PBEsol+D3 predicts that BaGaSiH (space group P3m1) has a calculated minimum direct band gap of 0.844 eV.

GW (G0W0 from PBE) gives cubic perovskite CsCdBr3 (space group Pm-3m) a calculated minimum direct band gap of 2.548 eV. Experimentally, CsCdBr3 (P63/mmc) has an optical gap of 4.1 eV (experimental value quoted from earlier work).

GW (G0W0 from PBE) gives Al2AsSb (space group P-4m2) (+2.4% uniaxial strain along [001]) a calculated minimum direct band gap of 1.310 eV.

HSE06 predicts that zinc-blende boron phosphide (at 3 GPa) has a calculated minimum direct band gap of 4.384 eV. Experiment gives BP (F-43m) a smallest direct gap of 4.25 eV (film, photo- and electroreflectance).

HSE06@PBE predicts that antifluorite lithium selenide (+0.5% biaxial strain in the (001) plane) has a calculated minimum direct band gap of 4.367 eV.

GW (G0W0 from PBEsol) gives gallium nitride (-3% uniaxial strain along [0001]) a calculated minimum direct band gap of 3.217 eV. Measurements on unstrained GaN (2H, P63mc) find a band gap of 3.39 eV (direct).

GW (G0W0 from PBE) gives B1 strontium oxide (at 3 GPa) a calculated minimum direct band gap of 5.004 eV. When SrO (NaCl structure, Fm-3m) at ambient pressure is measured, the smallest direct gap is 5.79 eV (2 K, at X).

HSE06@PBE gives Cs2PtI6 (space group Fm-3m) a calculated minimum direct band gap of 1.303 eV. In experiments on it, the optical gap is 1.3 eV (powder, UV-vis-NIR with integrating sphere).

GW (G0W0 from PBE) gives LiI (space group Fm-3m) (-1% uniaxial strain along [001]) a calculated minimum direct band gap of 6.269 eV. In the lab, unstrained LiI (Fm-3m) shows a band gap of 5.9 eV.

GW (G0W0 from PBE) gives cubic diamond (carbon) (at 12 GPa) a calculated minimum direct band gap of 7.461 eV. As measured, C (diamond, Fd-3m) at ambient pressure has a smallest direct gap of 7.4 eV (300 K).

PBE gives CaC2-type strontium carbide (+2% uniaxial strain along [110], other dimensions held) a calculated minimum direct band gap of 2.488 eV.

r2SCAN gives β-lithium antimonide (-2.25% uniaxial strain along [111], other dimensions held) a calculated minimum direct band gap of 3.092 eV. As measured, Li3Sb (Fm-3m) has a smallest direct gap of 3.1 eV (film, optical).